First-principles data

formula & space group & system & measured & functional & remark & result \\
\hline
NbWMo$_{2}$ & Fm$\bar{3}$m, no. 225 & - & - & r²SCAN & - & mean atomic volume 16.2 Å³/atom \\
Ag$_{2}$CuIn$_{9}$ & C2/m, no. 12 & - & - & GGA-PBEsol & - & mean atomic volume 22.7 Å³/atom \\
Na$_{2}$Ta$_{2}$Se$_{3}$S & P3m1, no. 156 & +2% isotropic strain within the (0001) plane & - & SevenNet-l3i5 (machine-learned potential) & - & E(ε) − E(0) 8.348 meV/atom; average of the two in-plane principal stresses (tension taken as positive) 3.254 GPa \\
Ca5Tl4Sn & P4/mmm & - & - & HSE & - & electronic DOS in a window of about ±0.2 eV centered on the Fermi energy 0.442 states/eV per atom \\
Cd2ZnSe2Te & P3m1 & - & - & GGA-PBEsol & - & min. optical phonon freq. at Γ (imag. as negative) 29.02 cm-1; optical absorption threshold at 10 per micron 2.215 eV; reflectance at 589 nm 28.36 %; index of refraction at 589 nm 3.227; extinction coefficient at 589 nm 0.386; index of refraction at 193 nm 1.958 \\
LaLu$_{5}$IrSe$_{2}$ & Amm2, no. 38 & - & - & GGA-PBEsol & - & unit-cell parameter a 3.788 angstrom; length of lattice vector b 14.28 angstrom; c 7.697 angstrom; calculated density 10.88 g cm⁻³; mean nearest-neighbour distance 2.855 angstrom \\
CaFeNiSi2 & F222 & - & - & GGA-PBEsol & - & E$_{form}$ -0.63 eV atom⁻¹ \\
C$_{6}$H$_{16}$Al$_{2}$Cl$_{4}$N$_{2}$ & P$\bar{1}$, no. 2 & under 1 GPa & - & PET-OMAD-S+D3(BJ) (machine-learned potential) & - & mean atomic volume 10.0 Å³/atom \\
vacancy-ordered double perovskite cesium chloroplatinate & Fm$\bar{3}$m, no. 225 & +0.8% uniaxial deformation along [110] & unstrained Cs2PtCl6 (Fm-3m): optical gap = 2.16 eV (powder) & vdW-DF3-opt1 & - & computed minimum direct band gap 1.731 eV \\
TiRu$_{4}$Al$_{3}$ & P4/mmm, no. 123 & - & - & HSE & - & computed E$_{g}$ 0.00 eV \\
NbWMo & C2/m, no. 12 & under 4 GPa & - & r²SCAN & - & mean atomic volume 16.2 Å³/atom \\
MnPtPdNi$_{5}$ & P4/mmm, no. 123 & - & - & rSCAN & - & electronic DOS in a window of about ±0.2 eV centered on the Fermi energy 0.970 states/eV per atom; spin polarisation near the Fermi level -63.64 %; largest local spin magnetic moment μ$_{spin}$ 3.723 μB \\
Sc$_{4}$SnSe$_{3}$ & Cmmm, no. 65 & -1.5% isotropic strain within the (010) plane & - & r2SCAN+SOC & - & electronic DOS in a window of about ±0.2 eV centered on the Fermi energy 0.438 states/eV per atom \\
PbLaZnNbO$_{6}$ & R3, no. 146 & - & - & MACE-MPA-0 (machine-learned potential) & - & mean atomic volume 13.7 Å³/atom \\
In$_{3}$Ga$_{2}$N$_{2}$Sb$_{3}$ & C2, no. 5 & - & - & r²SCAN & - & calculated density 6.217 g cm⁻³; mean nearest-neighbour distance 2.245 angstrom; unit-cell parameter a 12.66 angstrom; length of lattice vector b 5.779 angstrom; c 8.881 angstrom; cell angle beta (conventional cell) 133.8 deg \\
Nb3MoC4 & R-3m & - & - & r²SCAN & - & compression modulus 320 GPa \\
Zr$_{2}$SSe$_{3}$ & P$\bar{1}$, no. 2 & - & - & vdW-DF2 & doubtful & effective mass of electrons 0.46 m₀ \\
ScGa$_{3}$C$_{3}$ & P6$_{3}$/mmc, no. 194 & - & - & r2SCAN+rVV10 & - & effective mass of electrons 0.48 m₀ \\
Ge$_{3}$Hg$_{3}$Se$_{5}$Te & C2/m, no. 12 & - & - & r²SCAN & - & avg. NN distance at the Ge site (6 neighbors) 2.875 angstrom \\
Mg$_{4}$S$_{2}$I$_{3}$Br & Cm, no. 8 & - & - & HISS & - & computed minimum direct band gap 3.823 eV; directionally averaged hole effective mass (harmonic mean) 0.523 m₀ \\
C$_{4}$H$_{8}$I$_{4}$Sn & P$\bar{4}$2$_{1}$c, no. 114 & +1.5% isotropic strain within the (110) plane & - & optPBE-vdW & - & computed minimum direct band gap 2.915 eV \\
monoclinic Ba$_{2}$BiTaO$_{6}$ & - & +0.75% uniaxial deformation along [001] & - & G0W0+BSE & - & median of the energy distribution of optical transitions 6.513 eV \\
TeO3 & R-3c & -2.4% uniaxial strain along [0001], other dimensions held & - & PET-OMAD-S (machine-learned potential) & - & E(ε) − E(0) 4.810 meV/atom; tension-positive uniaxial stress -5.241 GPa \\
Ag$_{3}$Pd$_{2}$Sn & C2, no. 5 & under 10 GPa & - & GGA-PBEsol & - & mean atomic volume 15.6 Å³/atom \\